Calculated properties

| Compound | Space group | measured | Theory | Formation energy [eV per atom] |
|---|---|---|---|---|
| CaIrSn3 | P3121 | - | PBE | -0.34 |
| LiCo2Sn | No. 225 | - | r²SCAN | 0.09 |
| KAlH2 | No. 63 | - | HSE06 | -0.22 |
| manganese metavanadate | No. 122 | MnV2O6 (C2/m): formation enthalpy -477.9 kcal/mol, or -2.303 eV/atom (298 K, calorimetry) | r2SCAN+U | -2.27 |
| NdRe2Si2 | No. 139 | - | r²SCAN | -0.47 |
| cotunnite-type manganese difluoride | - | MnF2 (P42/mnm): formation enthalpy -189 kcal/mol (single crystal, 298 K) | r2SCAN+U | -2.90 |
| CuFeO(AsO4) | C2/c | - | r2SCANh | -1.34 |
| Li3EuCu5 | R-3m | - | r²SCAN | -0.03 |
| CaLa2MgAl2 | No. 65 | - | r²SCAN | -0.26 |
| GaCrSe3 | No. 62 | - | r²SCAN | -0.80 |
| KLiTiF6 | No. 129 | - | r2SCAN+U | -3.49 |
| MnNi2P2 | No. 139 | - | r2SCAN+rVV10 | -0.47 |
| Li2SrI4 | No. 121 | - | r2SCAN+rVV10 | -1.52 |
| Rb13O7 | No. 44 | - | r²SCAN | -1.03 |
| ScNi4In | F-43m | - | r²SCAN | -0.40 |
| bismuth fluoride | No. 62 | formation enthalpy -899.6 kJ/mol (solution calorimetry) | r2SCAN+rVV10 | -2.67 |